First-principles data

Fe4Co3Pd (Cmmm) / EAM (force field) / average volume per atom 11.8 Å³/atom
potassium lithium vanadium sulfide K₂LiVS₄ (Fddd) / DFT-HSE06 / calculated minimum direct energy gap 2.572 eV
Al₂Ga₃N₂As₃ (R3m) / MACE-MPA-0 (machine-learned potential) (remark: without LO-TO splitting) / highest Γ-point phonon frequency 598 cm⁻¹
potassium tantalum bismuth oxide K₂TaBiO₆ (Amm2) / rVV10 (remark: doubtful) / average DOS within approximately ±0.2 eV of the Fermi level 0.139 states/eV per atom
CdHgSe2 (P-4m2) / DFT-PBEsol / average volume per atom 28.6 Å³/atom
intermetallic WMo₂Al (Ama2), under uniaxial strain of -1.2% in the [001] direction / MACE-MPA-0 (machine-learned potential) / average volume per atom 15.3 Å³/atom
intermetallic WTa₃ (P4/mmm) / DFT-PBEsol / average DOS within approximately ±0.2 eV of the Fermi level 1.033 states/eV per atom / GH 73.40 GPa / E_VRH 199.3 GPa / C11 330.6 GPa / C12 188.1 GPa / C13 184.8 GPa
cubic TiSrO₃, under uniaxial strain of -1.2% in the [111] direction / SevenNet-0 (machine-learned potential) / average volume per atom 12.2 Å³/atom; vs expt.: unstrained TiSrO3 (Pm-3m): volume 11.91 Å³/atom (diffraction)
vanadium lead sulfide VPbS₂ (P6₃/mmc), same cell size and shape as TaPbS₂ / DFT-r2SCAN (remark: doubtful) / average DOS within approximately ±0.2 eV of the Fermi level 0.473 states/eV per atom
intermetallic Mn₆Pt₅Ni (Pmmm) / DFT-PBEsol / average DOS within approximately ±0.4 eV of the Fermi level 0.543 states/eV per atom / spin polarization near EF -10.85 % / maximum site-projected spin moment 3.799 μB
intermetallic PdPtNi₂ (P2/m) / r²SCAN+rVV10 / magnetic moment 0.59 μ_B/atom
intermetallic CoAgCu₂ (Pmm2) / DFT (LDA) / average DOS within approximately ±0.2 eV of the Fermi level 0.896 states/eV per atom / avg. Fermi velocity vF 2.899 10⁵ m/s / spin polarization near EF -60.19 % / maximum site-projected spin moment 1.433 μB
yttrium bismuth oxide Y₂BiO₂ (I4/mmm), (001) in-plane biaxial strain of +1.5% / DFT-PBE / energy relative to the unstrained structure 4.779 meV/atom / average in-plane stress (tensile positive) 2.542 GPa
intermetallic Ag₂In₃ (P3̄m1) / PBE+D3(BJ) / E_f 0.04 eV/atom
tantalum ruthenium nitride TaRuN₂ (P3m1) / PET-MAD-S 1.6 (machine-learned potential) / E_f -0.41 eV/atom
In2Ga3Sb5 (R3m), +2% biaxial strain in the (0001) plane / DFT-PBE / strain along the (0001) plane normal -1.026 %